Computed values

[PET-MAD-S 1.6 (machine-learned potential)] F1 H1 La2 Se1 Te1 in Imm2: isotropic shear modulus μ (Hill approximation) = 37.43 GPa, isotropic Young's modulus in the Voigt–Reuss–Hill (VRH) scheme = 95.21 GPa, highest zone-center phonon frequency of the computed cell = 865.8 cm^-1, energy of mixing ΔE_mix (reference states: La2TeSeH2 and La2TeSeF2, both in space group P-6m2) = 5.491 meV per atom, polycrystalline Poisson's ratio ν (Hill average) = 0.272, longitudinal wave velocity of the polycrystalline aggregate = 4.369 km s⁻¹
[MACE-MPA-0 (machine-learned potential)] B2 MnPd in Pm-3m, +2.4% biaxial strain in the (001) plane (remark: not the ground state): mean atomic volume = 15 Å3/atom [expt.: unstrained MnPd (Pm-3m): volume 15.63 Å³/atom (diffraction)]